Computed values

Within PBE, cubic Ni3ZnN [Pm-3m, no. 221] is found to have a DOS within ~0.2 eV of E_F of 0.676 states/eV per atom.
trigonal Al2B2N3P [P3m1, no. 156] was studied in PET-OMAD-S (machine-learned potential) (remark: doubtful: it includes the strain energy of another functional's geometry), where its formation energy from the elements equals -0.69 eV per atom.
Within PBE, Ga3CeO4 [Amm2] (at 15 GPa) is found to have a theoretical E_g of 0.00 eV.
tetragonal PTO [P4mm, no. 99] (-1.5% biaxial strain in the (110) plane, other dimensions held) was studied in PBEsol (remark: without LO-TO splitting), where its ω_max(Γ) equals 633 cm^-1. Experimentally, unstrained PbTiO3 (tetragonal perovskite, P4mm) has a highest zone-centre phonon of 626.8 cm⁻¹ (ceramic, 300 K, unpolarised Raman).
hexagonal TbGaAs [P-6m2, no. 187] was studied in PBEsol, where its D_calc equals 8.060 g/cc, its average nearest-neighbour interatomic distance equals 2.735 Å, its unit cell dimension a equals 4.375 Å, its cell parameter along the c axis equals 3.774 Å and its average Ga-site bond length (3 nearest neighbors) equals 2.526 Å.
orthorhombic VNb2TaO8 [Cmmm, no. 65] was studied in PBE, where its formation energy from the elements equals -2.60 eV per atom.
Within WC, InAlN2 [P3m1] (+2% uniaxial strain along [0001]) is found to have an average volume per atom of 13.0 Å³/atom.
cubic gold (Au) [Fm-3m, no. 225] was studied in LDA, where its DOS within ~0.2 eV of E_F equals 0.281 states/eV per atom, its average band velocity magnitude at E_F equals 13.47 10⁵ m/s, its arithmetic mean of the Voigt and Reuss shear moduli equals 26.93 GPa, its Young's modulus (Voigt–Reuss–Hill average) equals 77.22 GPa, its elastic stiffness constant C11 equals 213.9 GPa and its elastic stiffness constant C12 equals 184.2 GPa. In the lab, it shows a shear modulus of 28.2 GPa (polycrystal), a Young's modulus of 80 GPa (fcc, 298 K), a C11 of 186 GPa (single crystal, 298 K, adiabatic) and a C12 of 157 GPa (fcc, single crystal, 298 K).